First-principles data

## PtS (Fm-3m)
PET-OMat-S (machine-learned potential) results
total energy with respect to the P42/mmc structure: 502.6 meV/atom

## YZrPt2 (P4/mmm)
r²SCAN results
density of states within about 0.2 eV of the Fermi energy: 0.796 states/eV per atom
mean magnitude of the group velocity on the Fermi surface: 4.645 10⁵ m/s
Voigt–Reuss–Hill shear modulus: 33.91 GPa
Hill Young's modulus EH: 93.84 GPa
elastic tensor component C11: 189.0 GPa
elastic tensor component C12: 111.1 GPa

## InSbS4 (P-1)
SevenNet-l3i5 (machine-learned potential) results
ΔHf: -0.25 eV atom⁻¹

## HfNbMo2S8 (P-6m2)
HSE06+D3(BJ) results
ΔHf: -1.19 eV atom⁻¹

## Al5Ir4Mn (P4/mmm)
OFR2 results
density of states within about 0.2 eV of the Fermi energy: 0.321 states/eV per atom
spin polarization near the Fermi level: -64.21 %
maximum site-projected spin moment: 1.515 Bohr magnetons

## C6H4ClNO (P21), -1% biaxial strain in the (100) plane
mTASK results
remark: doubtful
hole eff. mass (directional harmonic avg.): 3.760 m_e

## hexagonal PtSn, +0.75% isotropic strain within the (11-20) plane
BEEF-vdW results
average volume per atom: 21.5 A^3/atom
expt.: unstrained PtSn (P63/mmc): volume = 19.81 Å³/atom (diffraction)

## Rh3Ru5 (I-4m2)
GGA-PBEsol results
density of states within about 0.2 eV of the Fermi energy: 1.012 states/eV per atom

## CGe4Si4Sn (I-4m2), [110]–[001] shear strain: +6.75%
r²SCAN results
theoretical band gap: 0.00 eV

## HfNb2WC3 (R3m), at 6 GPa
SOGGA11 results
density of states within about 0.2 eV of the Fermi energy: 0.371 states/eV per atom

## Au3CuSn3 (R-3)
r²SCAN results
lattice parameter a: 7.894 Å
unit cell dimension c: 17.22 Å
density: 10.83 g/cc
mean nearest-neighbour distance: 2.718 Å

## Ag6GaZn (P4/mmm)
r²SCAN results
density: 9.727 g/cc
mean nearest-neighbour distance: 2.846 Å